{"formula": "CoPtPd2Si4", "sg": "Pm", "case": "+1.5% uniaxial strain along [001], other dimensions held", "xc": "DFT (PBE)", "mean density of states in a window of roughly ±0.2 eV centred on E_F [states/eV per atom]": 0.279, "strain energy per atom [meV atom⁻¹]": 2.563, "applied uniaxial stress (σ > 0 for tension) [GPa]": 3.781}
{"formula": "monoclinic SiO2 (silica)", "sg": "C2/c, No. 15", "measured": "volume = 17.22 Å³/atom (diffraction)", "xc": "DFT (PBEsol)", "volume [Å3/atom]": 15.2}
{"formula": "trigonal TiCrN2", "sg": "P3m1, No. 156", "xc": "DFT (PBEsol)", "remark": "doubtful: it includes the strain energy of another functional's geometry", "E_f [eV/atom]": -0.96}
{"formula": "monoclinic TaNbP4", "sg": "Cm, No. 8", "case": "+1.2% strain applied along the [100] axis", "xc": "DFT (PBEsol)", "volume [Å3/atom]": 15.7}
{"formula": "tetragonal Ba3GeO5", "sg": "I4/mcm, No. 140", "case": "+1.5% (001) biaxial strain", "measured": "unstrained Ba3GeO5 (tetragonal): density = 5.79 g/cm³", "xc": "DFT (PBE)", "a [Å]": 7.521, "lattice parameter c [Å]": 11.58, "ρ [g/cm3]": 5.726, "average nearest-neighbor distance [Å]": 2.208, "min. Ba–1NN distance [Å]": 2.653, "maximum first-shell Ba–neighbour separation r_max [Å]": 3.128}
{"formula": "CdI2 (cadmium iodide)", "case": "free-standing 2D crystal, isotropic in-plane strain of -2%", "xc": "DFT (PBE)", "calculated smallest direct gap [eV]": 2.643}
{"formula": "monoclinic Mg2Cd2Te3Se", "sg": "C2, No. 5", "xc": "DFT (PBEsol)", "a [Å]": 14.20, "length of lattice vector b [Å]": 6.345, "lattice parameter c [Å]": 6.348, "ρ [g/cm3]": 4.769, "average nearest-neighbor distance [Å]": 2.678, "angle between the a and c axes of the conventional cell [deg]": 116.5}
{"formula": "monoclinic GeSiO4", "sg": "P21/c, No. 14", "xc": "DFT (PBE)", "calculated electronic band gap [eV]": 3.02}